compound, symmetry, case, theory, remark, result, experimental value
rhombohedral graphite (carbon), R-3m, "two-dimensional (2D) nanosheet, 2 ML", HSE06, -, calculated energy band gap 0.00 eV, "C (graphene, P6/mmm): band gap = 0.26 eV (monolayer, film, epitaxial graphene on SiC, substrate-induced gap)"
CoAlO3, R-3, "(0001) surface, 8.6-Å-thick slab", LDA, -, EA 5.25 eV, -
RbBiO3, Pm-3m, -, r2SCAN, -, DOS within ~0.4 eV of EF 0.262 states/eV per atom, -
FeCo2Ni, I-4m2, "(100) surface, 3.5 Å film", PET-OMat-S (machine-learned potential), -, specific surface energy 2.46 J/m2, -
Ti2CN, R-3m, "substitutional O on the C site (OC), 25% O substitution", PBE, -, DOS within ~0.4 eV of EF 0.339 states/eV per atom, -
GeSi2, Cm, "Ga substituting for Ge (site 1 of 3), 6.25% Ga", LDA, -, calculated max. energy gap near EF 0.398 eV; calculated HOMO-LUMO energy gap ΔEHL 0.000 eV, -
RuNi3, Pmmn, "(001) surface, 8.6-Å-thick slab", SevenNet-l3i5 (machine-learned potential), -, specific surface energy 2.38 J/m2, -
monoclinic hafnium oxide, P2_1/c, "(001) surface, 10.3-Å-thick slab", r2SCAN, -, EA 3.15 eV, HfO2 (phase not stated): electron affinity = 2.5 eV
AuGaPAs, R3m, -, PBE, -, DOS within ~0.2 eV of EF 0.403 states/eV per atom; average vF 6.123 10⁵ m/s, -
LiPd2Cu, Fm-3m, "(110) surface, 6.4-Å-thick slab", r2SCAN, doubtful: it includes the strain energy of another functional's geometry, specific surface energy 1.34 J/m2, -
SnSiGe2, P-4m2, -, r2SCAN, -, V/N 24.8 Å³ per atom, -
GeSi4C, P3m1, "neutral antisite Si on the Ge sublattice (SiGe), 24-site supercell", GFN1-xTB (tight binding), -, DOS within ~0.4 eV of EF 0.091 states/eV per atom, -
barium iodide, P-62m, "substitutional Te on the I site (TeI) (11-fold site), 16.7% Te substitution", PBEsol, -, total magnetic moment per cell 1 μ_B, -
ScGe2SbTe5, P3m1, "neutral Te-site vacancy (VTe) (next to 6 Ge), 36-site supercell", rVV10, -, average outward displacement of the defect's nearest neighbors -0.080 angstrom; largest atomic shift in the host crystal 0.199 angstrom, -
TaZrS4, P2/m, "two-dimensional (2D) nanosheet, 4 ML", LDA, -, vacuum work function 5.52 eV, -
Si4C3Ge, Amm2, -, r²SCAN+SOC, -, DOS within ~0.4 eV of EF 0.094 states/eV per atom, -
LaIrGe3, I4mm, "(100) surface, 8.9-Å-thick slab", PBE, -, mean distance to the closest neighbouring atom 2.600 angstrom; geometric slab thickness excluding atomic radii 7.044 angstrom; shortest interatomic distance 2.401 angstrom, -
MgH4As2O8, P-1, "substitutional Si on the As site (SiAs) (site 1 of 2), 1 in every 4 substituted", PBE, -, total magnetic moment per cell 1 μ_B; largest local spin magnetic moment μ_spin 0.262 μ_B, -
VMoC, Cm, "Nb substituting for V, under +1% of biaxial strain in the (11-20) plane, 25% Nb", LDA, -, DOS within ~0.4 eV of EF 0.498 states/eV per atom, -
TlInP2, Cm, "substitutional Si on the In site (SiIn), -2% (11-20) biaxial strain ({110} of the parent cubic lattice), 1 out of 9 replaced", PBE, -, cell parameter a 7.245 angstrom; cell length b 4.307 angstrom; lattice parameter c 7.243 angstrom; average distance from the impurity site to the 4 nearest atoms 2.319 angstrom; ΔV/V (per-atom volumes) -0.535 %, -
wurtzite zinc oxide, -, "neutral O-site vacancy (VO), 36-atom supercell, Zn-rich conditions", r2SCAN, -, ΔEf 0.89 eV, -
Ge2MnTe4, R3m, -, rev-vdW-DF2, -, V/N 26.8 Å³ per atom, -
Al4Sb3As, P-43m, "substitutional Te on the Sb site (TeSb), 1 in every 12 substituted", PBEsol, -, cell parameter a 6.053 angstrom; average distance from the impurity site to the 4 nearest atoms 2.737 angstrom; ΔV/V (per-atom volumes) 0.322 %, -
L12 Pd3Pt, -, -, PBEsol, -, modulus of rigidity (Hill average) 58.54 GPa; isotropic Young's modulus in the Voigt–Reuss–Hill (VRH) scheme 161.7 GPa; ΔH_mix from the Fm-3m end members Pd and Pt -22.41 meV/atom; Poisson's ratio (Hill) 0.381; longitudinal sound velocity vl (polycrystalline) 4.571 km s⁻¹; isotropic aggregate VS 2.002 km s⁻¹, -
AuCuSb, Pmm2, "(010) surface, 10.5-Å-thick slab", PBEsol, -, vacuum work function 4.62 eV, -
HfTaPtSe6, Cm, "two-dimensional (2D) nanosheet, 2 ML", r²SCAN+rVV10, doubtful, vacuum work function 4.70 eV, -
PbSiC2, P3m1, "(11-20) surface, 6.8 Å film", PW91, -, specific surface energy 1.08 J/m2, -
Na2CdSi, F-43m, "(110) surface, 7.4 Å film", PBE, -, specific surface energy 0.39 J/m2, -
γ-copper(I) bromide, -, -, r2SCAN, -, bulk modulus B0 50 GPa, "bulk modulus = 36.6 GPa (powder, high-pressure neutron diffraction)"
MnBiInTe4, R3m, "sheet, 1 layer", PBE+D3(BJ), -, calculated energy band gap 0.00 eV, -
ilmenite-type MnNiO3, -, "substitutional Mg on the Mn site (MgMn), 25% Mg substitution", PBEsol+U, not the ground state, calculated max. energy gap near EF 0.838 eV; calculated HOMO-LUMO energy gap ΔEHL 0.000 eV, "MnNiO3 (rhombohedral, R-3): band gap = 2.2 eV (nanostructure, UV-visible absorption)"
wurtzite BeO, P63mc, "neutral O interstitial, 36-atom cell, Be-rich", LDA, doubtful: it includes the strain energy of another functional's geometry, ΔEf 9.29 eV, -